Within HSE06, Li4ZrO4 (space group Cmcm) is found to have a calculated least direct gap of 6.34 eV.

Within HSE06, the calcium cadmium fluoride CaCdF4 (space group R-3m, rhombohedral) is found to have a calculated least direct gap of 6.95 eV.

the cesium potassium platinum selenide CsKPt3Se4 (space group Fmm2, orthorhombic) was studied in HSE06, where its calculated least direct gap equals 2.11 eV.

Within r2SCAN+U, the lutetium cobalt gallium oxide Lu2CoGaO6 (space group P2_1/c, monoclinic) is found to have a calculated least direct gap of 2.70 eV.

Ta2VO6 (space group P42/mnm) was studied in HSE06, where its calculated least direct gap equals 1.63 eV and its density equals 8.11 g/cm³.

Within HSE06, the thallium manganese fluoride Tl2MnF6 (space group P4/nmm, tetragonal) is found to have a calculated least direct gap of 2.69 eV and a density of 6.06 g/cm³.

Within HSE06, the barium bismuth fluoride Ba2Bi3F13 (space group I4mm, tetragonal) is found to have a calculated least direct gap of 6.36 eV.

ScHS (space group P4/nmm, tetragonal) was studied in HSEsol, where its calculated least direct gap equals 0.53 eV, its density equals 3.49 g/cm³ and its energy above competing phases equals 118 meV/atom.

Within r2SCAN, the cesium niobium molybdenum oxide CsNbMoO6 (space group Ima2, orthorhombic) is found to have a calculated least direct gap of 3.11 eV.

the thallium silver aluminum fluoride Tl2AgAlF6 (space group Fm-3m, cubic) was studied in HSE06, where its calculated least direct gap equals 5.02 eV, its density equals 6.87 g/cm³ and its energy above competing phases equals -21 meV/atom.

CrPSe4 (space group C2/m, monoclinic) was studied in r2SCAN+rVV10, where its calculated least direct gap equals 0.64 eV.

Within r2SCAN+rVV10, ThSbI (space group F-43m, cubic) is found to have a calculated least direct gap of 1.21 eV.

the potassium vanadium tungsten chloride KVWCl6 (space group P1, triclinic) was studied in HSE06, where its calculated least direct gap equals 2.93 eV and its density equals 3.00 g/cm³.

Within HSE06, the yttrium silver telluride YAgTe2 (space group P3m1, trigonal) is found to have a calculated least direct gap of 2.41 eV.

the rubidium thallium niobium oxide RbTl2NbO4 (space group Imm2, orthorhombic) was studied in HSE06, where its calculated least direct gap equals 3.79 eV.

Within HSEsol, Ba2SnBr3Cl3 (space group P31m) is found to have a calculated least direct gap of 4.61 eV, a calculated band gap with spin-orbit coupling of 4.12 eV, a density of 4.69 g/cm³ and an energy above competing phases of 26 meV/atom.

Within HSE06, the cesium nickel iodide Cs2NiI6 (space group P-3m1, trigonal) is found to have a calculated least direct gap of 0.63 eV.

Within r2SCAN+D4, WMo2Se6 (space group Cm) is found to have a calculated least direct gap of 1.06 eV.

the copper nickel oxide CuNiO2 (space group P3_121, trigonal) was studied in r2SCAN, where its calculated least direct gap equals 0.64 eV.

Within r2SCAN, lead sulfide (space group R3m, rhombohedral) is found to have a calculated least direct gap of 2.32 eV. Experiment gives PbS (rocksalt, Fm-3m) a smallest direct gap of 0.41 eV (300 K, direct).

the potassium silver gold selenide K2Ag3Au3Se4 (space group P-3m1, trigonal) was studied in HSE06, where its calculated least direct gap equals 2.28 eV, its density equals 5.81 g/cm³ and its energy above competing phases equals 4 meV/atom.

Co2P3O10 (space group P2_1, monoclinic) was studied in r2SCAN+U, where its calculated least direct gap equals 0.68 eV.

Within r2SCAN, the thallium tantalum oxide TlTaO3 (space group Ima2, orthorhombic) is found to have a calculated least direct gap of 1.80 eV.

Within HSE06, silver arsenate (space group R3c, rhombohedral) is found to have a calculated least direct gap of 1.58 eV, a density of 6.46 g/cm³ and an energy above competing phases of -90 meV/atom. Experimentally, Ag3AsO4 (P-43n) has an optical gap of 1.55 eV (from a Tauc plot for direct transitions, at an unstated temperature, by diffuse reflectance, on a powder) and a density of 6.66 g/cm³ (298 K).